4H-ZnS [P63mc] / PBEsol / hole eff. mass (directional harmonic avg.) 0.392 mₑ; vs observed: ZnS (phase not stated): hole mass 0.59 m_e
MnO2 [Fd-3m], spins alternating (001) planes / PBEsol / average volume per atom 10.6 Å³ per atom; vs observed: MnO2 (P42/mnm): volume 9.25 Å³/atom (diffraction)
TiMoSi<sub>2</sub> [Pmm2] / MS2 / calculated VBM–CBM gap 0.00 eV
WTaS<sub>3</sub>Se [P3m1] / r2SCAN / DOS within ~0.2 eV of E<sub>F</sub> 0.389 states/eV per atom
W<sub>2</sub>MoSi<sub>6</sub> [C222], uniaxial strain ε = +3% along [100] / PBEsol / average volume per atom 13.5 Å³ per atom
InYAl2N4 [P-42m], +1% biaxial strain in the (110) plane / PBEsol / hole eff. mass (directional harmonic avg.) 1.391 mₑ
molybdenum monoarsenide [I4<sub>1</sub>md], using the TaAs cell parameters / PBEsol (remark: without LO-TO splitting) / highest phonon wavenumber at q = 0 (without LO–TO splitting) 251 cm^-1
Ta<sub>2</sub>SSe<sub>3</sub> [Cm] / PET-OMAD-S (machine-learned potential) (remark: doubtful: it includes the strain energy of another functional's geometry) / formation energy -0.90 eV/atom
NaLiClBr [R3m], uniaxial strain ε = -2.25% along [0001] / PBE / effective mass of electrons 0.39 mₑ
Zn<sub>2</sub>SnGeO<sub>6</sub> [R3], under 8 GPa / PBE / average volume per atom 10.5 Å³ per atom
Cs<sub>2</sub>LiGaCl<sub>6</sub> [R-3m] / MACE-MPA-0 (machine-learned potential) / formation energy -1.75 eV/atom
fluorite zirconia, under 1.5 GPa / PBEsol / hole eff. mass (directional harmonic avg.) 0.696 mₑ
cadmium chloride, sheet / LDA / IP 8.15 eV
Li6MnCl8 [Fm-3m] / HSEsol / magnetic moment per atom 0.33 μ_B/atom
HfZrCl<sub>8</sub> [P2], -0.75% isotropic strain within the (001) plane / GLLB-SC (remark: doubtful) / hole eff. mass (directional harmonic avg.) 1.925 mₑ
In2Li2RbCs3Cl12 [R3m, No. 160] / r2SCAN / lattice parameter a 7.299 Å / c-axis lattice parameter 36.19 Å / mass density 3.440 g/cm3 / average nearest-neighbor distance 2.755 Å